{"formula": "Gd4Zr3O12", "sg": "No. 2", "xc": "HSE06", "electronic permittivity": 4.06, "refractive index": 2.01, "birefringence": 0.049, "reflectance below the gap": 0.113, "electronic polarisability [Å³ per formula unit]": 31.3}
{"formula": "MgTe6O13", "sg": "No. 148", "xc": "HSE06", "electronic permittivity": 4.50, "refractive index": 2.12, "birefringence": 0.127, "reflectance below the gap": 0.129, "electronic polarisability [Å³ per formula unit]": 37.0}
{"formula": "Mg3ZnO4", "sg": "P-43m", "xc": "HSE06", "electronic permittivity": 2.98, "refractive index": 1.72, "birefringence": 0.000, "reflectance below the gap": 0.071, "electronic polarisability [Å³ per formula unit]": 8.97}
{"formula": "2H-CuAlO2", "sg": "No. 194", "experiment": "CuAlO2 (R-3m): electronic permittivity 5.1 (single crystal, in the basal plane, fit to refractive-index dispersion from interference fringes)", "xc": "r²SCAN", "electronic permittivity": 5.25, "ionic permittivity": 3.79, "refractive index": 2.29, "birefringence": 0.359, "reflectance below the gap": 0.154, "electronic polarisability [Å³ per formula unit]": 5.54}
{"formula": "orthorhombic AgTaO3", "xc": "r²SCAN", "remark": "has imaginary modes", "electronic permittivity": 5.97, "refractive index": 2.44, "birefringence": 0.012, "reflectance below the gap": 0.176, "electronic polarisability [Å³ per formula unit]": 9.02, "highest polar longitudinal frequency [cm-1]": 772}
{"formula": "K6Si2O7", "sg": "P21/c", "xc": "r²SCAN", "electronic permittivity": 2.44, "ionic permittivity": 4.54, "refractive index": 1.56, "birefringence": 0.005, "reflectance below the gap": 0.048, "electronic polarisability [Å³ per formula unit]": 19.7}
{"formula": "YInGeS4", "sg": "No. 4", "xc": "r²SCAN and r²SCAN+rVV10", "electronic permittivity": 6.56, "ionic permittivity": 12.3, "refractive index": 2.56, "birefringence": 0.161, "reflectance below the gap": 0.192, "electronic polarisability [Å³ per formula unit]": 26.5}
{"formula": "Ca2AlSbO6", "sg": "No. 14", "xc": "HSE06", "electronic permittivity": 3.50, "refractive index": 1.87, "birefringence": 0.009, "reflectance below the gap": 0.092, "electronic polarisability [Å³ per formula unit]": 12.0}